Hg5MgS2Te4 (space group #156) was studied in DFT-r2SCAN, where its lowest zone-center optical phonon frequency (negative if imaginary) equals 12.98 cm^-1.
Within DFT-r2SCAN, a sheet of SnS (remark: doubtful: it relaxed to a cell whose proportions differ from the given one's by over 8%) is found to have a hole conductivity effective mass (directional harmonic mean) of 0.897 m_0.
Fe2CoCuB4 (space group Imm2) (-0.8% uniaxial strain along [100]) was studied in DFT-PBEsol, where its average volume per atom equals 7.8 Å3/atom.
sudovikovite (PtSe2) was studied in r2SCAN+rVV10, where its mean density of states in a window of roughly ±0.2 eV centred on E_F equals 0.161 states/eV per atom and its average electron speed at the Fermi level equals 3.467 10⁵ m/s.
Within evGW0@r2SCAN, Se2I (space group #12) is found to have a computed lowest direct bandgap of 1.545 eV.
Ge5C7 (space group #8) (-1.2% biaxial strain in the (001) plane) was studied in DFT-r2SCAN, where its mean density of states in a window of roughly ±0.4 eV centred on E_F equals 0.171 states/eV per atom and its mean in-plane stress σ_∥ (positive = tensile) equals -4.349 GPa.
B19 VPt (space group Pmma) was studied in DFT (LDA), where its average volume per atom equals 13.5 Å3/atom. In experiments on VPt (P4/mmm), the volume is 14.08 Å³/atom (diffraction).
Within r2SCAN+D3(BJ), Al5N2As2Sb (space group #160) (remark: doubtful: it includes the strain energy of another functional's geometry) is found to have a formation energy from the elements of -0.42 eV atom⁻¹.
Pt7Hf4Ge6 (space group #229) (at 2.5 GPa) was studied in DFT-r2SCAN, where its average volume per atom equals 16.5 Å3/atom.
Within mBJ, ZrHf2SiSe8 (space group #111) is found to have a median photon energy of the optical transitions of 3.867 eV.
Within PBEsol+D3(BJ), C15 Ir2Sc is found to have a ν (Hill average) of 0.294, an isotropic aggregate V_P of 5.295 km/s, a transverse elastic wave velocity in the polycrystal of 2.858 km/s and a Debye temperature (elastic) of 377.2 K.
SnCdO2 (space group #31) (+1.5% uniaxial strain along [010], other dimensions held) was studied in SCAN, where its computed lowest direct bandgap equals 0.945 eV.
Within DFT-PBEsol, Al3Y2 (space group #63) (on the lattice of Y2Ga3) is found to have a mean density of states in a window of roughly ±0.2 eV centred on E_F of 0.751 states/eV per atom, a shear modulus (VRH average) of 36.67 GPa, a VRH-averaged elastic modulus E of 94.92 GPa, a ν (Hill average) of 0.294, an isotropic aggregate V_P of 5.604 km/s and a transverse elastic wave velocity in the polycrystal of 3.026 km/s.
Within GW (G0W0 from r2SCAN), Pb3MgS4 (space group Cmmm) is found to have a computed energy gap of 0.94 eV.
C20H14N2S6 (space group #14) was studied in r2SCAN+D3(BJ) (remark: without LO-TO splitting), where its highest optical phonon frequency at Γ equals 3191 cm^-1.
SbAlF6 (space group #148) was studied in DFT-r2SCAN, where its average volume per atom equals 13.3 Å3/atom.
Within DFT (LDA), Ti3Nb2S2Se8 (space group #156) is found to have a mean density of states in a window of roughly ±0.4 eV centred on E_F of 0.444 states/eV per atom.
AlAuGeSe4 (space group #82) was studied in DFT-HSE06, where its ρ equals 5.798 g/cm³, its mean nearest-neighbour (NN) spacing equals 2.419 Å, its a-axis length equals 5.748 Å, its lattice constant c equals 10.62 Å and its ⟨d⟩ from the Ge site to its 4 NNs equals 2.381 Å.
SnMo2S6 (space group #156) was studied in r2SCAN+D3(BJ), where its average volume per atom equals 19.3 Å3/atom.
Within DFT-r2SCAN, PtFeMnTi (space group #216) (+0.75% biaxial strain in the (001) plane) (remark: doubtful) is found to have a magnetic moment per atom of 1.26 Bohr magnetons per atom.
Within DFT-PBEsol, TcMgF6 (space group #148) (at 20 GPa) (remark: doubtful: two programs disagree under PBEsol) is found to have an average volume per atom of 9.7 Å3/atom.
RhSc2Mg (space group #123) was studied in HSE12s (remark: doubtful), where its mean density of states in a window of roughly ±0.2 eV centred on E_F equals 0.562 states/eV per atom and its average electron speed at the Fermi level equals 3.670 10⁵ m/s.
Within DFT-HSE06, AlInPSb (space group #11) (+2% biaxial strain in the (001) plane) is found to have a mean density of states in a window of roughly ±0.2 eV centred on E_F of 0.237 states/eV per atom and a mean in-plane stress σ_∥ (positive = tensile) of 1.553 GPa.
Within DFT (LDA), NiCo4Rh (space group #156) is found to have a magnetic moment per atom of 1.20 Bohr magnetons per atom.